First-principles data

Crystal	Space group	Theory	Mean atomic volume [Å³/atom]	lab value
hexagonal CdTe	-	GGA-PBE	36.3	CdTe (F-43m): volume = 34.01 Å³/atom (diffraction)
SnGe$_3$S$_6$Se$_2$	No. 166	GGA-PBE	22.4	-
Mo$_2$S$_3$Se	No. 6	PBE+D3(BJ)	17.9	-
Sc$_3$InN$_4$	No. 11	PET-OMat-S+D3(BJ) (machine-learned potential)	11.6	-
K$_2$Y$_2$SO$_3$	No. 6	MACE-MPA-0 (machine-learned potential)	19.3	-
WMoTe$_4$	No. 6	PBE+D3(BJ)	24.5	-
NbWSi$_4$	No. 2	r²SCAN	14.0	-
PbSi2C3	Imm2	GGA-PBE	12.7	-
Pd2TeS3	P21	GGA-PBE	19.0	-
B3AlP2As2	Cm	PET-OMat-S+D3(BJ) (machine-learned potential)	14.5	-
Na$_2$BrCl	No. 123	GGA-PBE	25.3	-
Mg$_7$CdZn$_2$S$_6$Se$_4$	No. 1	PET-OMat-S (machine-learned potential)	24.2	-